DFT results

crystal	space group	case	method	remark	result	experiment
TiRuS2I2	Imm2	-	r²SCAN+rVV10	-	V/N 23.9 Å^3/atom	-
Zn2PNH2	Cm	-	a learned potential, on a structure that the potential relaxed and DFT didn't	-	equilibrium volume V_0 from ML force field relaxation only (no DFT relaxation) 12.90 Å^3/atom; ΔE_f with both energy and relaxation from an ML potential instead of DFT -0.227 eV per atom; ML-potential decomposition energy (negative if stable, structure relaxed by the potential and not by DFT) 61 meV per atom	-
K2NiF4-type CrSr2O4	-	start: r²SCAN	spin-polarised G0W0 from r²SCAN	-	energy of the lowest unoccupied d state above the CBM (G0W0 from r2SCAN) 0.00 eV	-
Ta3HfB4	Pm	-	DFT-r2SCAN	-	total magnetic moment per atom 0.00 μB/atom	-
CoMn2F6	P-31m	-	r²SCAN+U	-	total magnetic moment per atom 0.78 μB/atom	-
PtSrXe2F6	Fm-3m	-	DFT-r2SCAN	-	formation energy -1.96 eV per atom	-
olivine-type MnLiAsO4	-	-	r²SCAN+U	-	maximum local magnetic moment 4.24 μB; saturation magnetization 0.00 T; energy change from FM to the most stable non-FM ordering -14 meV per magnetic atom	-
ThSb2	P4/nmm	-	DFT-PBE	-	D_calc 8.83 g/cm^3; energy relative to the most stable decomposition products -54 meV per atom; cohesion energy 4.67 eV per atom; D(E_F) 0.40 per eV per atom	-
rock-salt ThN	Fm-3m	-	r²SCAN+rVV10	-	theoretical energy band gap 0.00 eV	-
LiMnAs	P4/nmm	-	DFT-HSE06	-	theoretical energy band gap 1.43 eV	-
ErOBr	R-3m	-	DFT-PBE	4f moments left out	total magnetic moment per atom 0.00 μB/atom	-
C14 Laves phase Mn2Th	-	-	DFT-r2SCAN	-	D_calc 9.25 g/cm^3; cohesion energy 4.15 eV per atom; D(E_F) 0.90 per eV per atom	-
Cu4Re3O13	P-42m	-	DFT-r2SCAN	-	maximum local magnetic moment 0.21 μB; saturation magnetization 0.02 T; Fermi-level spin polarization magnitude 100 %; energy change from FM to the most stable non-FM ordering 5 meV per magnetic atom	-
Cr2CuTe4	Fd-3m	-	DFT-PBE	-	formation energy -0.21 eV per atom	-
MoRbCl3	C2/c	-	r²SCAN+U+rVV10	-	D_calc 3.32 g/cm^3; energy relative to the most stable decomposition products 128 meV per atom	-
C3O3N3Cl3	C2	-	r²SCAN+D4	-	V/N 16.4 Å^3/atom	-
UMgSr2O6	C2/m	-	DFT-r2SCAN	-	V/N 13.8 Å^3/atom	-
In2SrTe2Br2	P3m1	-	DFT-HSE06	-	theoretical energy band gap 1.77 eV	-
HfCaK2Se4	P2/m	-	r²SCAN+rVV10	the crystal is unstable	ΔE for loss of solid elemental Se 2.49 eV per Se atom	-
ScPdIn2	Cmcm	-	DFT-r2SCAN	-	incompressibility 97 GPa	-
AuPdSb4	P2/m	-	DFT-r2SCAN	-	V/N 25.2 Å^3/atom	-
Lu5TlS8	C2/m	-	DFT-r2SCAN	-	D_calc 6.33 g/cm^3; energy relative to the most stable decomposition products 31 meV per atom; cohesion energy 5.49 eV per atom	-
AlBiO3	Cm	gap: HSE06, wavelength: 589, thickness: 500	an independent-particle absorption spectrum (r²SCAN, shifted to HSE06's gap)	-	Abbe's number 22.5	-
CdCl2-type NiBr2	R-3m	-	r²SCAN+rVV10	-	formation energy -0.68 eV per atom	formation enthalpy = -212 kJ/mol (298.15 K, solution calorimetry in HCl)
Ce3GeC	Pm-3m	-	DFT-r2SCAN	-	formation energy -0.52 eV per atom	-
CaNaAs	F-43m	wavelength: 2090	crystal optics for second-harmonic generation (r²SCAN+rVV10's bands, shifted to HSE06's gap)	-	birefringence at 2090 nm 0.000	-
RuMnLaO6	P312	-	DFT-r2SCAN	-	magnetization μ_0M (r2SCAN) 0.00 T	-
KBPO4F	Cc	-	DFT-r2SCAN	-	formation energy -2.67 eV per atom	-
KAsF6	R-3	-	r²SCAN+rVV10	-	D_calc 3.59 g/cm^3; energy relative to the most stable decomposition products -254 meV per atom; cohesion energy 3.85 eV per atom	-
Y2Os3Ir	P63/mmc	-	DFT-PBE	-	D_calc 14.37 g/cm^3; energy relative to the most stable decomposition products -12 meV per atom; cohesion energy 7.26 eV per atom; D(E_F) 0.88 per eV per atom	-
TiAsI3Cl4	P63mc	-	r²SCAN+D4	-	D_calc 3.17 g/cm^3	-
Eu2SrCl6	P-3m1	-	DFT-r2SCAN	-	theoretical smallest direct gap 1.57 eV	-